First-principles data

GeSi7 (Amm2), at 6 GPa by GGA-PBEsol => calculated bandgap energy 0.3 eV
BaTiO2S (Pmm2), -2.4% biaxial strain in the (010) plane by GGA-PBEsol => strain energy 13.21 meV atom⁻¹, ⟨σ∥⟩ (tension positive) -5.353 GPa
CrFeP2 (P-3m1) by MACE-MPA-0 (machine-learned potential) => wavenumber of the lowest-lying optical phonon at the Brillouin zone centre (negative if imaginary) 185.4 cm^-1
InGa5P5Sb (P3m1) by MACE-MPA-0 (machine-learned potential) => ΔEf -0.3 eV per atom
calcite CaCO3 (R-3c) by GGA-PBE => εs 9 [experimental value: static permittivity = 8 (calcite, typical rounded value, at MHz to GHz)]
PbGe3Se4 (Pm), -1.5% biaxial strain in the (001) plane by r2SCAN+rVV10 => lattice parameter a 4.463 Å, unit cell dimension b 3.859 Å, unit-cell edge length c 11.28 Å, ρ_calc 6.333 g/cc, average nearest-neighbor distance ⟨dNN⟩ 2.580 Å, shortest center-to-vertex distance in the Pb coordination polyhedron 2.862 Å
h-ScN (P63/mmc) by B3LYP => calculated bandgap energy 1.9 eV [experimental value: ScN (Fm-3m): band gap = 0.9 eV]
GaTe, sheet by r²SCAN => electron affinity 3.7 eV
Ba2ZnH6 (I4/mmm) by HSE => calculated bandgap energy 2.7 eV
MgGePBi (R3m), at 8 GPa by PBE+D3(BJ) => mean magnitude of the group velocity on the Fermi surface 9.248 10⁵ m/s
theophrastite (H2NiO2), +0.75% biaxial strain in the (0001) plane by r2SCAN+rVV10 => maximum site-projected spin moment 1.688 Bohr magnetons, strain energy 0.533 meV atom⁻¹, ⟨σ∥⟩ (tension positive) 1.886 GPa [experimental value: unstrained H2NiO2 (beta, brucite type, P-3m1): ordered moment = 2 μB (powder, for Ni, neutron diffraction)]
Ag3P (P63/mmc) by GGA-PBE => ΔEf 0.1 eV per atom
Ge3Si (R3m), +2.4% biaxial strain in the (11-20) plane by GGA-PBE => wavenumber of the lowest-lying optical phonon at the Brillouin zone centre (negative if imaginary) 71.32 cm^-1
Fe2PdMn (P3m1), -1% biaxial strain in the (0001) plane by rVV10 (remark: not the ground state; doubtful) => electronic DOS in a window of about ±0.2 eV centered on the Fermi energy 1.322 states/eV per atom, mean magnitude of the group velocity on the Fermi surface 2.568 10⁵ m/s, spin polarization near the Fermi level -9.92 %, maximum site-projected spin moment 2.280 Bohr magnetons, strain energy 3.154 meV atom⁻¹, ⟨σ∥⟩ (tension positive) -4.358 GPa
SnSe, 2D form by GGA-PBEsol (remark: without LO-TO splitting) => maximum zone-center phonon frequency (no LO-TO splitting) 198 cm^-1
ScGe2TaO6 (Fm-3m) by GGA-PBEsol => V/N 13 Å^3/atom
MoS2, 2D form, +1% biaxial strain in its plane by HSE => valence band maximum below the vacuum level 6.4 eV
Al6Te3SeS2, 2D form by HSE06@PBE => calculated bandgap energy 2.4 eV
ilmenite-type KSbO3 by DFT-LDA (remark: doubtful) => reciprocal of the direction-averaged inverse hole effective mass 3.930 m_e
Sr2RuSnO6 (I4/m) by r²SCAN => maximum site-projected spin moment 1.150 Bohr magnetons
HfMo2N3 (P-3m1) by MACE-MPA-0 (machine-learned potential) => polycrystalline shear modulus in the Voigt-Reuss-Hill approximation 141.8 GPa, VRH-averaged elastic modulus E 368.6 GPa, elastic stiffness coefficient c11 459.2 GPa, elastic stiffness coefficient c12 198.9 GPa, elastic stiffness coefficient c13 218.0 GPa, elastic stiffness coefficient c33 594.5 GPa
ScB3N4 (Imm2) by r2SCAN+D3(BJ) => ρ_calc 2.631 g/cc, average nearest-neighbor distance ⟨dNN⟩ 1.517 Å, lattice parameter a 2.649 Å, unit cell dimension b 12.49 Å, unit-cell edge length c 5.092 Å, mean distance d_avg of the 3 nearest atoms from the Sc site 1.843 Å
HfRuPdSi2 (I-4m2) by PET-OMat-S (machine-learned potential) => V/N 16 Å^3/atom
TaSe2, 2D form, +3% uniaxial strain along a shortest lattice vector, other dimensions held by DFT-LDA => electronic DOS in a window of about ±0.2 eV centered on the Fermi energy 0.791 states/eV per atom, strain energy 9.397 meV atom⁻¹, uniaxial stress (tension positive) 2.894 N/m
Bi (Fm-3m) by GGA-PBEsol => electronic DOS in a window of about ±0.4 eV centered on the Fermi energy 0.721 states/eV per atom, structural energy difference relative to the Pm-3m form 104.8 meV atom⁻¹
perovskite BaZrS3 (Pnma), +1% biaxial strain in the (100) plane by r²SCAN => strain energy 1.288 meV atom⁻¹, ⟨σ∥⟩ (tension positive) 0.829 GPa
MgZnO2 (P3m1), +4.5% shear strain between [1-100] and [11-20] by GGA-PBE => wavenumber of the lowest-lying optical phonon at the Brillouin zone centre (negative if imaginary) 125.5 cm^-1
W3CrO12 (P4/mmm) by GGA-PBEsol => ΔEf -1.9 eV per atom
MgCd3O4 (P3m1) by MACE-MPA-0 (machine-learned potential) => V/N 16 Å^3/atom
α-MgCl2 (R-3m), at 4 GPa by MACE-MPA-0+D3(BJ) (machine-learned potential) => V/N 20 Å^3/atom [experimental value: MgCl2 (R-3m) at ambient pressure: volume = 21.88 Å³/atom (diffraction)]
TaNb3C2N2 (R-3m), -0.8% biaxial strain in the (0001) plane by GGA-PBE => V/N 11 Å^3/atom
In8PAs7 (I-42m) by MACE-MPA-0+D3(BJ) (machine-learned potential) => bulk modulus K 60 GPa